First-principles data

Mn3Fe3Sn2 (P-6m2, no. 187) / DFT-PBEsol / mean atomic volume: 13.2 Å3/atom
Zr2MoWGe4Si4 (Pmm2), 1 + 1 superlattice / DFT-r2SCAN / mean atomic volume: 15.7 Å3/atom
ordered Sn0.5Si0.25Ge0.25C (P-4m2, no. 115), 2/2 SL / WC / mean atomic volume: 13.4 Å3/atom
TaTiCo4Al2 (P4/mmm, no. 123), 2/2 SL / DFT-PBE / mean atomic volume: 12.7 Å3/atom
Sc2V2AlGaAs2 (Pm), 1 + 1 superlattice / PET-OMAD-S (machine-learned potential) / mean atomic volume: 16.2 Å3/atom
MnFeCo6 (Pmm2, no. 25), 2/2 SL / PET-OMat-S (machine-learned potential) / mean atomic volume: 10.7 Å3/atom
Cu / PET-MAD-S 1.6 (machine-learned potential) / mean atomic volume: 11.5 Å3/atom [experimental value: volume = 11.49 Å³/atom (180 K, diffraction)]
WSeS (P-6m2, no. 187), 2/2 SL / optB88-vdW / mean atomic volume: 19.9 Å3/atom